At the PBEsol level, LuAg2 in No. 139 shows an elastic constant C13 of 71.99 GPa, an elastic constant C33 of 166.4 GPa, an elastic constant C44 of 46.26 GPa and a Poisson's ratio (Hill average) of 0.325.

According to PBEsol, TaNi2 in I4/mmm (-1% uniaxial strain along [110]) has a lattice constant a of 3.122 Å, a lattice constant c of 7.821 Å, a density of 13.00 g/cm³, a mean distance to the nearest neighbour of 2.552 Å, a shortest distance from Ta to its first shell of neighbours of 2.553 Å and a longest distance from Ta to its first shell of neighbours of 2.606 Å. When unstrained TaNi2 (I4/mmm) is measured, a = 3.154, c = 7.905 Å (diffraction).